Calculated properties

With r2SCAN+D3(BJ), we obtain for BI3 [P6_3/m, #176] (under 6 GPa) an average volume per atom of 28.6 Å³ per atom. As measured, BI3 (P63/m) at ambient pressure has a volume of 38.96 Å³/atom (diffraction).
Calculations on YbMn2Ge2 [I4/mmm, #139] (ε_biax = +1.6% in the (001) plane) with r2SCAN (remark: not the ground state) yield an average volume per atom of 19.1 Å³ per atom. As measured, unstrained YbMn2Ge2 (I4/mmm) has a volume of 17.89 Å³/atom (diffraction).